## La$_{2}$Ti$_{2}$O$_{7}$ (Cmc2$_{1}$, #36)
DFT (r2SCAN) results
r2SCAN electronic dielectric constant: 5.16

## Ag$_{2}$HgSnSe$_{4}$ (Pmn2$_{1}$, #31)
r2SCAN+rVV10 results
ΔE$_{f}$: -0.3 eV atom⁻¹

## Ca$_{4}$PdAu (C2/c, #15)
DFT (r2SCAN) results
RMS Fermi velocity v$_{F}$,rms: 4.32 10⁵ m/s
plasma energy along the a direction: 2.78 eV
plasma frequency ω$_{p}$ along b: 2.49 eV
ħω_p,c: 2.99 eV

## Zr$_{9}$TiIn$_{2}$ (P4/mmm, #123)
DFT (r2SCAN) results
ρ$_{calc}$: 6.84 g/cc
signed distance to the hull of all other phases (positive above): 31 meV atom⁻¹
cohesive energy (E$_{coh}$): 5.23 eV atom⁻¹
total DOS at the Fermi energy: 0.89 per eV per atom

## Li$_{2}$ZnF$_{4}$ (Imma, #74)
DFT (r2SCAN) results
volume per atom: 10 Å3/atom

## (001) SrOsSi surface (P4/nmm, #129)
r2SCAN+rVV10 results
work function φ: 2.6 eV

## ZrSiSe (P4/nmm, #129)
DFT (r2SCAN) results
volume per atom: 19 Å3/atom
measured: volume 18.30 Å³/atom (diffraction)

## Ti$_{4}$CN (P2$_{1}$/c, #14)
isotropic Eliashberg theory in r2SCAN results
isotropic Eliashberg T$_{c}$: 0.2 K